DFT results

tetragonal KO2 [I4/mmm] by optB88-vdW -> calculated E_gap 0.00 eV
Bi4Ge3O12 [I-43d], on the r2SCAN structure by evGW0 -> calculated E_gap 5.83 eV [measured: band gap 4.1 eV (eulytite, 298 K, approximate value)]
CaZnOS [P6_3mc], at the r2SCAN geometry by G0W0 from HSE06 -> calculated E_gap 4.81 eV [measured: band gap 3.7 eV (experimental value quoted from Sambrook et al. 2007)]
Tl2CdSnSe4 [I-42m], on the r2SCAN+rVV10 structure by B3LYP -> calculated E_gap 1.60 eV [measured: band gap 1.32 eV (300 K, optical absorption)]
rutile SnO2, at the r2SCAN geometry by evGW0 -> calculated E_gap 3.53 eV [measured: band gap 3.8 eV (rutile, powder, UV-vis-NIR diffuse reflectance)]
cubic BaTiO3 [Pm-3m] by r2SCAN0 -> calculated E_gap 4.32 eV [measured: band gap 3.41 eV (thermal gap from high-temperature equilibrium conductivity (above 600 C), conductivity minimum vs PO2)]
Sr2Bi2O5 [Pnma], at the r2SCAN geometry by HLE17 -> calculated E_gap 2.92 eV
antifluorite Rb2O by RPBE -> calculated E_gap 1.27 eV
olivine Cd2GeO4 by r2SCAN0 -> calculated E_gap 3.98 eV [measured: band gap 3.15 eV (indirect)]
double perovskite Cs2TlAgBr6 by rev-vdW-DF2 -> calculated E_gap 0.00 eV [measured: band gap 0.95 eV]
NiSO4 [Cmcm] by rVV10 -> calculated E_gap 1.41 eV
TiOBr [Pmmn], using the Hubbard-U-corrected r2SCAN-rVV10 structure by G0W0 from r2SCAN+U -> calculated E_gap 2.07 eV [measured: band gap 1.65 eV]
Cs3Cu2I5 [Pnma], structure from r2SCAN with the rVV10 vdW correction by HSE06 -> calculated E_gap 3.86 eV [measured: band gap 3.8 eV (single crystal)]
Ga4SnSe7 [Pc], structure from r2SCAN with the rVV10 vdW correction by HSE06 -> calculated E_gap 2.61 eV [measured: band gap 2.55 eV (monoclinic, single crystal)]
chalcopyrite CuAlTe2 by PBE -> calculated E_gap 1.01 eV [measured: band gap 2.06 eV]
ilmenite-type CoTiO3 by vdW-DF3-opt2 -> calculated E_gap 0.00 eV [measured: band gap 2.28 eV]
EuMg2Sb2 [P-3m1] by HSE06 -> calculated E_gap 1.16 eV
CaTe2O5 [P2_1/c] by HSE06 -> calculated E_gap 4.85 eV
wurtzite CdSe [P6_3mc], structure from r2SCAN with the rVV10 vdW correction by HSE06 -> calculated E_gap 1.58 eV [measured: band gap 1.8 eV (0 K)]
SrHfO3 [Pnma] by B3LYP -> calculated E_gap 6.13 eV [measured: SrHfO3 (Pnma): band gap 6.1 eV (film, spectroscopic ellipsometry)]
KCu3S2 [C2/m] by r2SCANh -> calculated E_gap 1.43 eV [measured: band gap 1.46 eV (powder, UV-vis absorption)]
wakefieldite (YVO4), at the r2SCAN geometry by r2SCAN0 -> calculated E_gap 5.55 eV [measured: optical gap 3.7 eV (powder, 295 K, inflection point of the photoluminescence excitation edge)]
ThOSe [P4/nmm], on the r2SCAN structure by an optimally tuned hybrid with spin-orbit coupling -> calculated E_gap 1.69 eV [measured: band gap 1.65 eV (single crystal, single-crystal optical absorption)]
perovskite BaZrS3, structure from r2SCAN with the rVV10 vdW correction by HSE06 with spin-orbit coupling -> calculated E_gap 1.75 eV [measured: band gap 1.85 eV (distorted perovskite, ceramic, optical measurement)]
FeOCl [Pmmn] by HSE06+D3 -> calculated E_gap 3.23 eV [measured: band gap 1.9 eV]
cubic BP by PBE0 -> calculated E_gap 2.63 eV [measured: band gap 2.1 eV (indirect)]
bixbyite In2O3, at the r2SCAN geometry by HSE06, changed by as much as spin-orbit coupling changes the semilocal one -> calculated E_gap 2.59 eV [measured: band gap 2.7 eV]
Cs3Bi2I6Cl3 [P-3m1], structure from r2SCAN with the rVV10 vdW correction by PBE0 -> calculated E_gap 3.29 eV [measured: band gap 2.07 eV]
hexagonal Na3Sb [P6_3/mmc] by PBEsol -> calculated E_gap 0.42 eV [measured: band gap 1.1 eV (α)]
Pb3(B3O7)(NO3) [Pnma] by HSE06+D3 -> calculated E_gap 4.57 eV
sulvanite Cu3VS4 [P-43m] by r2SCAN0 -> calculated E_gap 2.93 eV [measured: band gap 1.55 eV (powder, optical spectroscopy)]
hemimorphite (Zn4Si2O7(OH)2·H2O) by vdW-DF2 -> calculated E_gap 2.91 eV